Computed values

| formula | symmetry | experiment | theory | volume [Å³/atom] |
|---|---|---|---|---|
| Cd3HgS2Se2 | Pmm2 | - | GGA-PBEsol | 26.5 |
| ordered In₀.₂Al₀.₈As₀.₂Sb₀.₈ | R3m, No. 160 | - | GGA-PBE | 30.0 |
| Nb1 Te2 | Pa-3, No. 205 | Nb1 Te2 (C2/m): volume 26.20 Å³/atom (diffraction) | AM05 | 26.1 |
| B5P3Sb2 | R3m | - | GGA-PBEsol | 14.0 |